Simulation summary

HgClI (P-4m2), +3% shear strain between [100] and [001] | GW (G₀W₀@PBE) | calculated direct gap E_g,dir: 1.485 eV
ordered Mg0.5Zn0.5O (No. 42) | HSE06@PBE | calculated direct gap E_g,dir: 3.605 eV [expt.: Mg0.5Zn0.5O (alloy, P63mc): band gap = 4.5 eV (film)]
CsKPb2I6 (P4/mmm) | HSE06 | calculated direct gap E_g,dir: 1.858 eV
TlPbBr3 (No. 221) | GW (G₀W₀@PBE) | calculated direct gap E_g,dir: 2.283 eV